Computed values

When RbCuMnTe₂ (space group I-4m2, #119) (+2.4% strain applied along the [001] axis) is calculated with HSE06 hybrid DFT, the a-axis lattice constant is 4.392 Å, the lattice constant c is 15.80 Å, the theoretical density is 5.003 g/cm³, the average nearest-neighbor distance is 2.970 Å, the shortest Mn–neighbor distance in the first coordination shell is 2.746 Å and the longest center-to-vertex distance in the Mn coordination polyhedron is 3.106 Å.
We ran r²SCAN+D3(BJ) on Sc₂CF₂ (space group R-3m, #166) and found that its a-axis lattice constant is 3.266 Å, its lattice constant c is 21.07 Å, its theoretical density is 3.582 g/cm³ and its average nearest-neighbor distance is 2.211 Å.
When MnTe₂ (manganese ditelluride) (space group R-3m, #166) (biaxially strained by -0.8% in the (0001) plane) is calculated with rev-vdW-DF2, the a-axis lattice constant is 3.736 Å, the lattice constant c is 37.39 Å, the theoretical density is 6.837 g/cm³, the average nearest-neighbor distance is 2.657 Å, the shortest Mn–neighbor distance in the first coordination shell is 2.653 Å and the longest center-to-vertex distance in the Mn coordination polyhedron is 2.665 Å. Experimentally, unstrained MnTe2 (Pa-3) has a density of 6.15 g/cm³ (from lattice constant).
When Zr6FeZn5 (space group Immm) is calculated with DFT (PBEsol), the a-axis lattice constant is 4.625 Å, the lattice parameter b is 6.550 Å, the lattice constant c is 13.81 Å, the theoretical density is 7.383 g/cm³ and the average nearest-neighbor distance is 2.783 Å.
We ran r²SCAN+D3(BJ) on NbW₃S₇Te (space group P3m1, #156) and found that its a-axis lattice constant is 3.249 Å, its lattice constant c is 25.09 Å, its theoretical density is 7.213 g/cm³ and its average nearest-neighbor distance is 2.450 Å.
We ran r2SCAN meta-GGA on Ag₅Cu₃ (space group P2/m, #10) (biaxially strained by +0.8% in the (001) plane) and found that its a-axis lattice constant is 6.992 Å, its lattice parameter b is 2.847 Å, its lattice constant c is 6.995 Å, its theoretical density is 9.946 g/cm³, its average nearest-neighbor distance is 2.612 Å and its shortest Cu–neighbor distance in the first coordination shell is 2.478 Å.
When BaBi₂Al₂O₇ (space group R32, #155) (-1% strain applied along the [0001] axis) is calculated with HSE06 hybrid DFT, the a-axis lattice constant is 5.534 Å, the lattice constant c is 24.02 Å, the theoretical density is 5.640 g/cm³, the average nearest-neighbor distance is 1.889 Å, the shortest Al–neighbor distance in the first coordination shell is 1.735 Å and the longest center-to-vertex distance in the Al coordination polyhedron is 1.765 Å.
When rock-salt yttrium monosulphide (space group Fm-3m, #225) is calculated with r2SCAN meta-GGA, the a-axis lattice constant is 5.524 Å, the theoretical density is 4.768 g/cm³ and the average nearest-neighbor distance is 2.762 Å. Experiment gives YS (Fm-3m) a = 5.496 Å (cubic) and a density of 4.92 g/cm³ (cubic).
We ran r2SCAN meta-GGA on h-TiAl₂ and found that its a-axis lattice constant is 3.912 Å, its lattice parameter b is 12.07 Å, its lattice constant c is 3.989 Å, its theoretical density is 3.590 g/cm³, its average nearest-neighbor distance is 2.720 Å and its shortest Ti–neighbor distance in the first coordination shell is 2.719 Å. Measurements on it find a = 3.959, b = 12.094 Å (diffraction, on the paper's own axes). Measurements on TiAl2 (I41/amd) find a density of 3.512 g/cm³ (X-ray density).
We ran r²SCAN+D3(BJ) on CaBi2S4 (space group R-3m) and found that its a-axis lattice constant is 4.018 Å, its lattice constant c is 37.97 Å, its theoretical density is 5.501 g/cm³ and its average nearest-neighbor distance is 2.764 Å.
When Au₆Sn₅ (space group C2/c, #15) (biaxially strained by +0.75% in the (001) plane) is calculated with r2SCAN meta-GGA, the a-axis lattice constant is 12.23 Å, the lattice parameter b is 7.757 Å, the lattice constant c is 10.57 Å, the theoretical density is 11.84 g/cm³, the average nearest-neighbor distance is 2.790 Å and the shortest Sn–neighbor distance in the first coordination shell is 2.750 Å.
When V₆AlSn (space group Pm-3, #200) is calculated with r2SCAN meta-GGA, the a-axis lattice constant is 4.860 Å, the theoretical density is 6.528 g/cm³ and the average nearest-neighbor distance is 2.376 Å.
We ran DFT (PBEsol) on Mn7Pd9 (space group I4/mmm) (+2.4% biaxial strain in the (110) plane) (remark: not the ground state) and found that its a-axis lattice constant is 8.154 Å, its lattice constant c is 7.108 Å, its theoretical density is 9.443 g/cm³, its average nearest-neighbor distance is 2.637 Å, its shortest Pd–neighbor distance in the first coordination shell is 2.620 Å and its longest center-to-vertex distance in the Pd coordination polyhedron is 3.325 Å.
When NaLiV2Se3S (space group C2/m) (+3% biaxial strain in the (001) plane) is calculated with HSE06 hybrid DFT, the a-axis lattice constant is 29.15 Å, the lattice parameter b is 3.462 Å, the lattice constant c is 5.758 Å, the theoretical density is 4.692 g/cm³, the average nearest-neighbor distance is 2.519 Å and the shortest V–neighbor distance in the first coordination shell is 2.360 Å.
When NbCo₂ (space group P6₃/mmc, #194) (-1.5% strain applied along the [0001] axis) is calculated with DFT (PBEsol), the a-axis lattice constant is 4.733 Å, the lattice constant c is 7.536 Å, the theoretical density is 9.575 g/cm³, the average nearest-neighbor distance is 2.465 Å, the shortest Co–neighbor distance in the first coordination shell is 2.335 Å and the longest center-to-vertex distance in the Co coordination polyhedron is 2.398 Å.
We ran r²SCAN+D3(BJ) on GeAsSe (space group Pnna) (+4.5% uniaxial strain along [100]) and found that its a-axis lattice constant is 5.311 Å, its lattice parameter b is 9.978 Å, its lattice constant c is 11.71 Å, its theoretical density is 4.847 g/cm³, its average nearest-neighbor distance is 2.398 Å and its shortest Se–neighbor distance in the first coordination shell is 2.366 Å. When GeAsSe (Pnna) is measured, a = 5.062, b = 10.117, c = 11.687 Å (diffraction, on the paper's own axes). When unstrained GeAsSe (Pnna) is measured, the density is 5.03 g/cm³ (X-ray density, X-ray diffraction).